Simulation summary

According to GGA-PBEsol, CrY2CaO6 [R-3, rhombohedral] (under 4 GPa) has a cell volume per atom of 12.1 Å³/atom.
According to rev-vdW-DF2, HSe [P41212, tetragonal] has a cell volume per atom of 17.9 Å³/atom.
In the lab, Sn2Pt (Fm-3m) shows a volume of 22.19 Å³/atom (diffraction). According to GGA-PBEsol, fluorite-type Sn2Pt has a cell volume per atom of 22.4 Å³/atom.
At the revTPSS level, CoMnS [F-43m, cubic] shows a cell volume per atom of 13.0 Å³/atom.
Experimentally, ZnS (P63mc) has a volume of 19.81 Å³/atom (diffraction). According to r²SCAN, wurtzite ZnS [P63mc] (started as wurtzite) has a cell volume per atom of 19.6 Å³/atom.
According to GGA-PBEsol, NbTaLi2O6 [R3, rhombohedral] (under biaxial strain of -0.5% in the (0001) plane) has a cell volume per atom of 11.0 Å³/atom.
At the PW91 level, Al2GaYN4 [P3m1, trigonal] shows a cell volume per atom of 12.7 Å³/atom.
At the PBE+D3(BJ) level, ZnCdSSe [P3m1, trigonal] shows a cell volume per atom of 24.3 Å³/atom.